Task: estimate the GGA-PBEsol result for Y2Mn3OsSi4 (P-4m2, no. 115).
Answer: volume 15.5 Å3/atom

Q: What does GGA-PBEsol give for CuGaSi2O6 (R3, no. 146) (under an applied pressure of 20 GPa)?
A: The volume is 8.3 Å3/atom.

Task: estimate the MACE-MPA-0 (machine-learned potential) result for Fe5Co3PtNi (P4mm, no. 99) (-0.5% [110] uniaxial strain) (remark: doubtful: it relaxed to a cell whose proportions differ from the given one's by over 8%).
Answer: volume 12.2 Å3/atom

Q: What does r²SCAN give for VMnCoGe (P4mm, no. 99)?
A: The volume is 11.7 Å3/atom.

Q: What does mBEEF give for Lu3Si (Pm-3m)?
A: The volume is 22.5 Å3/atom.

Q: What does LDA give for aluminium nitride (Fm-3m, no. 225)?
A: The volume is 8.0 Å3/atom.
When AlN (P63mc) is measured, the volume is 10.43 Å³/atom (diffraction).

Q: What does GGA-PBEsol give for Al3GaBP5 (Cm) (+2% uniaxial strain along [001])?
A: The volume is 18.5 Å3/atom.

Task: estimate the MACE-MPA-0 (machine-learned potential) result for CaMgPH (P63mc, no. 186).
Answer: volume 18.5 Å3/atom

Q: What does HSE give for SrH2F4 (Fddd, no. 70)?
A: The volume is 12.6 Å3/atom.

Q: What does r2SCAN+D3(BJ) give for Ta2PdS6 (C2/m, no. 12)?
A: The volume is 19.4 Å3/atom.
In experiments on it, the volume is 19.25 Å³/atom (diffraction).

Task: estimate the HISS result for In5AlAs4Sb2 (P3m1, no. 156).
Answer: volume 28.9 Å3/atom

Q: What does GGA-PBE give for HoNi4C4 (P42/nmc, no. 137)?
A: The volume is 9.5 Å3/atom.

Q: What does rev-vdW-DF2 give for ordered BCl0.5Br2.5 (Pm, no. 6)?
A: The volume is 29.9 Å3/atom.

Q: What does MACE-MPA-0+D3(BJ) (machine-learned potential) give for La3Y2GaO9 (P3m1, no. 156)?
A: The volume is 14.3 Å3/atom.

Q: What does r²SCAN give for PbSi5 (Fmm2, no. 42) (-3% [100] uniaxial strain)?
A: The volume is 23.8 Å3/atom.

Q: What does PBEsol+D3 give for K2BaSiSe4 (I-42m, no. 121)?
A: The volume is 31.1 Å3/atom.

Q: What does LDA give for zirconium(IV) silicate (Cmmm, no. 65)?
A: The volume is 10.0 Å3/atom.
In experiments on ZrSiO4 (I41/amd), the volume is 10.95 Å³/atom (diffraction).

Q: What does r²SCAN give for chalcopyrite zinc silicon diarsenide (I-42d, no. 122) (+3.6% [001] uniaxial strain)?
A: The volume is 21.8 Å3/atom.

Q: What does GGA-PBEsol give for triclinic cupric tungstate (P-1, no. 2) (+2% [001] uniaxial strain)?
A: The volume is 11.2 Å3/atom.
In the lab, unstrained CuWO4 (P-1) shows a volume of 11.10 Å³/atom (diffraction).

Task: estimate the HSE12s result for TaCoNiAl (F-43m, no. 216) (remark: doubtful: a missing or small moment may come from starting with too little spin, or none).
Answer: volume 12.7 Å3/atom

Q: What does HSE06+D3 give for p-chloranil (C6Cl4O2) (+4.5% equibiaxial strain in (001))?
A: The volume is 18.6 Å3/atom.
As measured, unstrained C6Cl4O2 (P21/c) has a volume of 16.71 Å³/atom (123 K, diffraction).

Q: What does MACE-MPA-0+D3(BJ) (machine-learned potential) give for C7H8Cl2O4 (C2, no. 5) (under an applied pressure of 4 GPa)?
A: The volume is 10.0 Å3/atom.
In experiments on C7H8Cl2O4 (C2) at ambient pressure, the volume is 11.42 Å³/atom (100 K, diffraction).

Q: What does r2SCAN+rVV10 give for TaSn2PtTe8 (P3m1)?
A: The volume is 29.5 Å3/atom.

Task: estimate the r²SCAN result for MgBi2O4 (C2/m, no. 12) (under an applied pressure of 6 GPa).
Answer: volume 13.3 Å3/atom

Q: What does PET-OMat-S+D3(BJ) (machine-learned potential) give for C4H5N3Se (P-1, no. 2)?
A: The volume is 10.8 Å3/atom.

Task: estimate the Stillinger-Weber (force field) result for ordered HgS0.2Se0.2Te0.6 (R3m, no. 160).
Answer: volume 30.6 Å3/atom

Q: What does GGA-PBEsol give for ordered InBr0.8I0.2 (C2/m, no. 12)?
A: The volume is 34.7 Å3/atom.

Q: What does PET-OMat-S (machine-learned potential) give for Zr4Ni5Ag3Sn4 (P-43m, no. 215)?
A: The volume is 17.2 Å3/atom.

Q: What does PBEsol+D3 give for calcium difluoride (P63/mmc, no. 194) (under an applied pressure of 8 GPa)?
A: The volume is 10.7 Å3/atom.
Measurements on CaF2 (Fm-3m) at ambient pressure find a volume of 13.59 Å³/atom (diffraction).

Q: What does r²SCAN give for CuSnSiP3 (Cm, no. 8)?
A: The volume is 20.0 Å3/atom.

Task: estimate the r²SCAN result for MgGeS3 (Pnma, no. 62).
Answer: volume 18.3 Å3/atom

Q: What does r²SCAN give for Rb2CsNbO4 (I-4, no. 82)?
A: The volume is 25.4 Å3/atom.